Calculated properties

r²SCAN+rVV10 gives the (0 0 1) GaZnBa4N4 surface (P-1) a surface energy σ of 0.76 J/m^2.
Boltzmann equation in r²SCAN, with Sc's mass set to 114.8 predicts that Ga3In2ScO9 (P63cm) (temperature: 300, mass of: Sc, mass: 114.8) has a share of κ_lat due to interband phonon tunnelling at 300 K (r2SCAN, Boltzmann equation, mass substitution on one element) of 6.14 %, a relative weight of four-phonon processes in the scattering of heat-conducting phonons at 300 K after changing the mass of one atomic species (r2SCAN Boltzmann transport) of 5.3 %, a κ-weighted median phonon MFP at 300 K with mass substitution on one element (Boltzmann transport, r2SCAN meta-GGA) of 76.8 nm, a lattice thermal conductivity along the a axis at 300 K from the Boltzmann transport equation in r2SCAN with the atomic mass of one element changed of 12.29 W/m-K, a phonon thermal conductivity along the b axis at T = 300 K from r²SCAN Boltzmann transport calculations with the mass of one atomic species modified of 12.29 W/m-K and a lattice thermal conductivity along the c axis at 300 K (BTE, r2SCAN, one element's mass modified) of 12.74 W/m-K.
r²SCAN+rVV10 predicts that PdRb4 (P-3m1) has a D_calc of 2.28 g cm⁻³, a formation energy with respect to competing phases of 85 meV per atom, a cohesive energy of 1.47 eV/atom and a density of states at the Fermi energy of 0.67 per eV per atom.
HSE06 with independent particles gives ordered Al2Ge0.5Si0.5Te (I-42m) (wavelength: 193) a HSE06 absorption coefficient at 193 nm of 161.62 per μm and an independent-particle optical dielectric constant from the HSE06 band structure of 9.17.
phonons alone in r²SCAN, at 300 K predicts that GaNi (P6/mmm) (spin-orbit: if heavy) has a resistivity due to phonon scattering at 300 K, calculated with the r2SCAN functional and any correction for spin-orbit interaction of 7.04 μΩ cm and an electronic mean free path ℓ at T = 300 K from r²SCAN, with any spin–orbit coupling correction included of 16.8 nm.
r²SCAN+rVV10 predicts that CuRb5As2 (P63/mmc) has a frequency of the lowest Γ-point optical mode of -6 cm-1 and an ω_max(Γ) with LO–TO splitting of 279 cm-1.
r²SCAN's bands fitted to HSE06's (with spin-orbit coupling) gives gold monosulfide (AuS) (C2/m) (temperature: 600, bands: hse06, carriers: holes, doping: 19) a HSE06+SOC band gap of the bands used of 0.99 eV.
AMSET without the carriers' screening of phonons (r²SCAN's bands fitted to HSE06's, with spin-orbit coupling) gives BiTcNbLi (F-43m) (temperature: 300, bands: hse06, carriers: holes, doping: 19) an AMSET-predicted Seebeck coefficient α at nh = 10¹⁹ cm⁻³ and T = 300 K of 297 uV/K, a p-type PF_max (AMSET, 300 K) of 42.2 μW/(cm K²), a maximum p-type power factor along the best axis at 300 K from AMSET of 42.2 μW/(cm K²), a p-type power factor anisotropy at 300 K (AMSET, best-axis peak over worst-axis value at the same doping) of 1.0 and a dimensionless figure of merit at 300 K, optimized over hole concentration, for an assumed phonon thermal conductivity of 0.67.
r²SCAN+rVV10 predicts that stannite-type CdCu2GeTe4 has a net magnetic moment μ of 0.00 μB/atom.
HSE06 hybrid DFT predicts that La2ZrS5 (Pnma) has a calculated smallest valence-to-conduction band separation at the same k-point of 1.86 eV.
r²SCAN+rVV10 with independent particles and HSE06's gap gives Li3Cu3SeS2 (Cmcm) a polarization-dependent absorption edge shift of 1.74 eV, an independent-particle electronic dielectric constant of 6.90, a theoretical maximum solar cell efficiency for a film 500 nm thick of 22.0 % and an absorption coefficient at 589 nm of 2.56 per μm.
r²SCAN+U gives AuCu8Ag3O6 (P-1) a volume of 14.5 Å³/atom.
r2SCAN meta-GGA predicts that Rb3CuSiTe4 (P212121) has a bulk elastic modulus of 13 GPa.
Experiment gives BaZrO3 (Pm-3m) a formation enthalpy of -1779 kJ/mol (cubic perovskite, powder, 298.15 K, bomb calorimetry). r2SCAN meta-GGA gives cubic BZO a ΔEf of -3.60 eV/atom.
HSE06 hybrid DFT predicts that GaGeSe (P3m1) has a minimum vertical separation between the two lowest conduction bands near the CBM (HSE06, up to 5 eV) of 1.05 eV and a HSE06 electron effective mass averaged in the layer plane of 0.13 m_e.
r2SCAN meta-GGA predicts that the (1 0 0) ordered Sr0.5Ca0.5SnO3 surface (Pmc21) has an ionization potential of 4.54 eV.